Computed values

[r2SCAN meta-GGA] TaPtGa in P63/mmc: E_f = -0.56 eV/atom
[TM] Hf2N4VZr in No. 47 (remark: doubtful: the run may have ended in a false, metastable or unconverged electronic or spin state): electronic DOS in a window of about ±0.2 eV centered on the Fermi energy = 0.515 states/eV per atom, maximum site-projected spin moment = 0.000 Bohr magnetons
[r2SCAN meta-GGA] CMgN2 in No. 166, -2% isotropic strain within the (0001) plane: lattice parameter a = 3.199 Å, lattice parameter c = 14.21 Å, ρ = 2.545 g/cm^3, mean nearest-neighbour distance = 1.460 Å, smallest first-neighbour distance of carbon = 1.221 Å, largest C–ligand distance in the first coordination shell = 1.221 Å [experiment: unstrained CMgN2 (R-3m): a = 3.273, c = 14.128 Å (powder X-ray diffraction)]
[r2SCAN+SOC] ε-Ag3Sn, +0.75% uniaxial deformation along [010]: electronic DOS in a window of about ±0.2 eV centered on the Fermi energy = 0.250 states/eV per atom, E_strained − E_unstrained = 0.292 meV per atom, axial stress under uniaxial loading (tensile positive) = 0.513 GPa
[HSE06 hybrid DFT] NbOsP in No. 216: electron effective mass m* = 0.28 m_e
[r2SCAN meta-GGA] Al2PSb in No. 156, +3% isotropic strain within the (0001) plane (remark: without LO-TO splitting): top zone-centre optical mode = 407 cm^-1
[r2SCAN+rVV10] α-SnSe in Pnma (remark: without LO-TO splitting): top zone-centre optical mode = 194 cm^-1
[DFT (PBEsol)] InN2Ti4Zn in No. 187: C33 = 259.9 GPa, C44 = 104.0 GPa, VRH Poisson's ratio = 0.226, v_L (polycrystal) = 6.754 km/s, S-wave velocity of the polycrystalline material = 4.020 km/s, Debye characteristic temperature from elastic data = 558.1 K